First-principles data

ThRu2Si2 (space group Fddd), slab: large / RPBE (remark: −1.38 eV on another face) / adsorption energy of N by RPBE -1.05 eV
rhombohedral KNbO3 (space group R3m) / HSE06 / calculated least direct gap 4.63 eV
SnGe2F8 (space group P21/c) / r2SCAN+rVV10 / shear modulus 19 GPa / Young's modulus 47 GPa
TiVC2 (space group Fd-3m) / r2SCAN / magnetic moment 0.0 μB/atom
Y2GaTe (space group Cmcm) / r2SCAN+rVV10 / shear modulus 44 GPa / Young's modulus 109 GPa
Na4Ca2GeSe2 (space group P-3m1) / r2SCAN / density 2.67 g/cm³ / energy above competing phases 29 meV/atom / cohesive energy 3.01 eV/atom
RbIO3 (space group R3m) / an optimally tuned hybrid with spin-orbit coupling / calculated band gap 4.8 eV [observed: optical gap = 4.0 eV (at an unstated temperature)]
FeCo4ZnSi2 (100) (space group P4/mmm), slab: large / r2SCAN / adsorption energy of H by r2SCAN -0.80 eV